- YSc3Al2N6 in Cm: DFT-PBE lattice constant a 13.42 Å, lattice constant b 3.237 Å, lattice constant c 6.575 Å, density 4.338 g/cm³, mean distance to the nearest neighbour 2.059 Å, β of the conventional cell 104.1 °
- Ti4GeSi7 in C2, -3% uniaxial strain along [001]: DFT-PBEsol lattice constant a 4.828 Å, lattice constant b 8.244 Å, lattice constant c 8.275 Å, density 4.645 g/cm³, mean distance to the nearest neighbour 2.478 Å, shortest distance from Si to its first shell of neighbours 2.453 Å
- BaSnGe3O9 in #188: DFT-PBEsol lattice constant a 6.925 Å, lattice constant c 10.33 Å, density 4.784 g/cm³, mean distance to the nearest neighbour 1.843 Å, shortest distance from Ba to its first shell of neighbours 2.779 Å, longest distance from Ba to its first shell of neighbours 2.779 Å [measured: a = 6.894, c = 10.233 Å (diffraction)]
- Pb2MnWO6 in #166: PBE+U lattice constant a 5.766 Å, lattice constant c 14.60 Å
- Ca2CdSnCl8 in #99: PBE+D3(BJ) lattice constant a 4.974 Å, lattice constant c 13.24 Å, density 3.016 g/cm³, mean distance to the nearest neighbour 2.702 Å, shortest distance from Ca to its first shell of neighbours 2.640 Å, longest distance from Ca to its first shell of neighbours 3.517 Å
- Ag2MnNiO4 in #15: PBE+U lattice constant a 8.983 Å, lattice constant b 8.767 Å, lattice constant c 6.397 Å, β of the conventional cell 132.1 °
- CrFe2 in #69, +0.5% biaxial strain parallel to (001): DFT-PBEsol lattice constant a 2.874 Å, lattice constant b 3.888 Å, lattice constant c 11.73 Å, density 8.297 g/cm³, mean distance to the nearest neighbour 2.417 Å, shortest distance from Cr to its first shell of neighbours 2.417 Å
- Sr2BiNbO6 in #25: DFT-PBE lattice constant a 4.021 Å, lattice constant b 7.937 Å, lattice constant c 5.477 Å, density 5.444 g/cm³, mean distance to the nearest neighbour 2.099 Å
- Sc3YIn2Ga3N9 in #157, -2% [1-100] uniaxial strain: DFT-PBEsol lattice constant a 5.436 Å, lattice constant c 7.733 Å, density 6.524 g/cm³, mean distance to the nearest neighbour 2.157 Å, shortest distance from Ga to its first shell of neighbours 2.051 Å, longest distance from Ga to its first shell of neighbours 2.318 Å
- Bi2FeAlO6 in #25, +2% biaxial strain parallel to (001): rev-vdW-DF2 (remark: not the ground state) lattice constant a 3.761 Å, lattice constant b 7.512 Å, lattice constant c 4.590 Å, density 7.642 g/cm³, mean distance to the nearest neighbour 1.956 Å, shortest distance from Bi to its first shell of neighbours 2.331 Å
- SiGe in #8: DFT-PBEsol lattice constant a 12.99 Å, lattice constant b 3.922 Å, lattice constant c 5.540 Å, density 3.929 g/cm³, mean distance to the nearest neighbour 2.377 Å, β of the conventional cell 115.2 °
- Mn2AsCl in #156: DFT-PBEsol (remark: not the ground state) lattice constant a 4.066 Å, lattice constant c 6.497 Å, density 3.932 g/cm³, mean distance to the nearest neighbour 2.446 Å
- PtNiGeSi in Pmn21, +1.5% biaxial strain in the (100) plane: DFT-PBEsol lattice constant a 3.466 Å, lattice constant b 5.530 Å, lattice constant c 5.964 Å, density 10.30 g/cm³, mean distance to the nearest neighbour 2.376 Å, shortest distance from Ni to its first shell of neighbours 2.414 Å
- Rb2V2Zn5Sb2 in #63: DFT-PBE lattice constant a 10.67 Å, lattice constant b 9.164 Å, lattice constant c 12.22 Å
- TiO2-II in Pbcn, +0.5% uniaxial strain along [001]: DFT-PBEsol lattice constant a 4.528 Å, lattice constant b 5.488 Å, lattice constant c 4.903 Å, density 4.353 g/cm³, mean distance to the nearest neighbour 1.869 Å, shortest distance from Ti to its first shell of neighbours 1.869 Å [measured: TiO2 (Pbcn): a = 4.531, b = 5.501, c = 4.906 Å (powder, on the paper's own axes); unstrained TiO2 (srilankite, Pbcn): density = 4.37 g/cm³]
- wurtzite MgTe in P63mc, -3.6% biaxial strain in the (0001) plane: DFT-PBEsol lattice constant a 4.398 Å, lattice constant c 7.657 Å, density 3.934 g/cm³, mean distance to the nearest neighbour 2.748 Å, shortest distance from Mg to its first shell of neighbours 2.748 Å, longest distance from Mg to its first shell of neighbours 2.778 Å [measured: unstrained MgTe (wurtzite, P63mc): a = 4.53, c = 7.34 Å, density = 3.85 g/cm³]
- Ta2AsP in #44, +3% [010] uniaxial strain: DFT-PBE lattice constant a 3.343 Å, lattice constant b 3.520 Å, lattice constant c 11.47 Å, density 11.51 g/cm³, mean distance to the nearest neighbour 2.563 Å, shortest distance from As to its first shell of neighbours 2.623 Å
- Ga2Al4N3Sb3 in #156, at p = 1 GPa: r2SCAN+rVV10 lattice constant a 3.112 Å, lattice constant c 24.70 Å, density 5.247 g/cm³, mean distance to the nearest neighbour 2.200 Å, shortest distance from N to its first shell of neighbours 1.866 Å, longest distance from N to its first shell of neighbours 2.078 Å
- GaAlN2 in #123, -2% [001] uniaxial strain: DFT-PBE lattice constant a 2.973 Å, lattice constant c 4.096 Å, density 5.719 g/cm³, mean distance to the nearest neighbour 2.048 Å, shortest distance from Ga to its first shell of neighbours 2.048 Å, longest distance from Ga to its first shell of neighbours 2.102 Å
- Sc5Al3N8 in R-3m: DFT-r2SCAN lattice constant a 3.079 Å, lattice constant c 59.97 Å, density 4.228 g/cm³, mean distance to the nearest neighbour 2.153 Å, shortest distance from Sc to its first shell of neighbours 2.216 Å, longest distance from Sc to its first shell of neighbours 2.217 Å
- CoAgAlSb in #31: DFT-PBE lattice constant a 3.881 Å, lattice constant b 6.821 Å, lattice constant c 5.202 Å, density 7.610 g/cm³, mean distance to the nearest neighbour 2.535 Å
- SrMn2P2O8 in #147: PBE+U lattice constant a 5.337 Å, lattice constant c 8.155 Å
- L10 PtZn in P4/mmm, -2% biaxial strain in the (001) plane: DFT-PBE lattice constant a 2.819 Å, lattice constant c 3.632 Å, density 14.98 g/cm³, mean distance to the nearest neighbour 2.697 Å, shortest distance from Pt to its first shell of neighbours 2.697 Å, longest distance from Pt to its first shell of neighbours 2.819 Å [measured: unstrained PtZn (P4/mmm): a = 2.864, c = 3.51 Å (diffraction)]
- perovskite CaHfO3, +0.5% biaxial strain parallel to (100): DFT (LDA) lattice constant a 5.643 Å, lattice constant b 7.889 Å, lattice constant c 5.500 Å, density 7.232 g/cm³, mean distance to the nearest neighbour 2.107 Å, shortest distance from Hf to its first shell of neighbours 2.056 Å [measured: CaHfO3 (Pnma): a = 5.733, b = 7.98, c = 5.57 Å (powder, X-ray diffraction, on the paper's own axes)]